[r2SCAN+U] Pr4Co3O10 in I4/mmm (remark: 4f moments left out): site magnetic moment (max.) = 2.20 Bohr magnetons, magnetisation μ0M = 0.29 T, magnitude of the spin polarisation of the Fermi-level density of states = 100 %, energy of the lowest non-ferromagnetic order relative to the ferromagnetic state = 5 meV per magnetic atom
[r2SCAN+rVV10] Cd2Mn5Fe2S10 in C2: site magnetic moment (max.) = 4.14 Bohr magnetons, magnetisation μ0M = 0.00 T, energy of the lowest non-ferromagnetic order relative to the ferromagnetic state = -267 meV per magnetic atom
[r²SCAN] Cs3AgCoO4 in C2/m: site magnetic moment (max.) = 2.90 Bohr magnetons, magnetisation μ0M = 0.00 T, energy of the lowest non-ferromagnetic order relative to the ferromagnetic state = -24 meV per magnetic atom
[r2SCAN+rVV10] KNiGe in P4/nmm (remark: the magnetic order is undecided): site magnetic moment (max.) = 0.02 Bohr magnetons, magnetisation μ0M = 0.02 T, magnitude of the spin polarisation of the Fermi-level density of states = 24 %, energy of the lowest non-ferromagnetic order relative to the ferromagnetic state = 3 meV per magnetic atom
[r2SCAN+U] Mn2O3 in C2/c: site magnetic moment (max.) = 3.29 Bohr magnetons, energy of the lowest non-ferromagnetic order relative to the ferromagnetic state = -14.7 meV per magnetic atom; vs measured: Mn2O3 (Pbca): ordered moment = 3.5 μB (for Mn, 2 K, neutron powder diffraction)
[r2SCAN+U] Ag3FeSc3RhO9 in P3m1: site magnetic moment (max.) = 3.72 Bohr magnetons, energy of the lowest non-ferromagnetic order relative to the ferromagnetic state = -268 meV per magnetic atom
[r²SCAN] Fe4AlGe3 in R3: site magnetic moment (max.) = 2.12 Bohr magnetons, magnetisation μ0M = 0.84 T, magnitude of the spin polarisation of the Fermi-level density of states = 35 %, energy of the lowest non-ferromagnetic order relative to the ferromagnetic state = 18 meV per magnetic atom
[PBE] FeRh3 in Pm-3m: site magnetic moment (max.) = 2.95 Bohr magnetons, magnetisation μ0M = 0.00 T, magnitude of the spin polarisation of the Fermi-level density of states = 0.0 %, energy of the lowest non-ferromagnetic order relative to the ferromagnetic state = -49 meV per magnetic atom